First-principles data

GeSc$_{2}$Se$_{2}$Te$_{2}$, two-dimensional structure, two layers, parallel, Se over Te by DFT-HSE06 (remark: doubtful: the step to a band edge, which was taken from another method's bands, may not hold here) => calculated VBM–CBM gap 0.00 eV
monoclinic ordered Ga$_{0.5}$Al$_{0.5}$As$_{0.5}$P$_{0.5}$ (Pc, #7), 2 + 2 superlattice by DFT-PBE => calculated VBM–CBM gap 1.21 eV
rhombohedral BiGaInSb (R3m, #160), 4 + 4 superlattice by PBE+D3 => calculated VBM–CBM gap 0.00 eV
ZrTaW (Imma) by DFT-r2SCAN => calculated VBM–CBM gap 0.00 eV
orthorhombic Ge$_{2}$NbSi$_{2}$W (Cmmm, #65) by DFT-PBE => calculated VBM–CBM gap 0.00 eV
gallium monophosphide by PBE+D3 => calculated VBM–CBM gap 1.66 eV; vs experiment: band gap = 2.24 eV (300 K)
tetragonal ordered Cd$_{0.5}$Zn$_{0.5}$Se (P$\bar{4}$m2, #115) by GW (G0W0 from PBE) => calculated VBM–CBM gap 1.37 eV; vs experiment: Cd0.5Zn0.5Se (alloy, F-43m): band gap = 2.1 eV (experimental value quoted from Adachi's 2009 compilation)
PtPdGe2 (Pmc21) by optB86b-vdW => calculated VBM–CBM gap 0.00 eV